Calculated properties

hybrid DFT (HSE06) run on In3Ga2AlAs6 (Pmm2) finished: calculated VBM–CBM gap = 0.99 eV
hybrid DFT (HSE06) run on Ir4P4TeS3 (#146) finished: calculated VBM–CBM gap = 2.04 eV
MS2 run on Pb4CGe3 (P-4m2) finished: calculated VBM–CBM gap = 0.00 eV
MS2 run on powellite (calcium molybdate) finished: calculated VBM–CBM gap = 3.61 eV [measured: band gap = 4.5 eV (tetragonal scheelite, single crystal, optical absorption)]
r²SCAN+D3(BJ)-ATM run on Rb3YCl6 (R-3), on the lattice of Rb3LaCl6 finished: calculated VBM–CBM gap = 5.77 eV
HSEsol+SOC run on Zr2AgIn (#65), in the unit cell of Zr2ZnIn finished: calculated VBM–CBM gap = 0.00 eV
TASK run on Pb3Zn2SeSTe3 (#8) finished: calculated VBM–CBM gap = 1.43 eV
hybrid DFT (HSE06) run on InGa2AlAs4 (#121) finished: calculated VBM–CBM gap = 1.30 eV
DFT (r2SCAN) run on Hf3ZrO8 (P-4m2), -2.25% biaxial strain in the (100) plane finished: calculated VBM–CBM gap = 4.82 eV
rev-vdW-DF2 run on HfSe2 (R-3m) (remark: doubtful: two programs disagree under rev-vdW-DF2) finished: calculated VBM–CBM gap = 0.34 eV [measured: HfSe2 (P-3m1): band gap = 1.1 eV]
hybrid DFT (HSE06) run on GeGa2O4 (#40), biaxially strained by +2% in the (010) plane finished: calculated VBM–CBM gap = 4.47 eV
RS-DDH run on AgNCO (#63), biaxially strained by +1.6% in the (010) plane finished: calculated VBM–CBM gap = 4.04 eV [measured: unstrained AgNCO (Cmcm): optical gap = 4.0 eV (optical)]
DD-r²SCANH+SOC run on CaMgSbCl (#166), in the unit cell of CaMgAsCl finished: calculated VBM–CBM gap = 2.20 eV
hybrid DFT (HSE06) run on La2Rh2Ag (#10), biaxially strained by +1.2% in the (001) plane finished: calculated VBM–CBM gap = 0.00 eV
hybrid DFT (HSE06) run on OsInO4 (#14) (remark: doubtful) finished: calculated VBM–CBM gap = 0.74 eV
hybrid DFT (HSE06) run on BaSrBiTaO6 (#8) finished: calculated VBM–CBM gap = 3.53 eV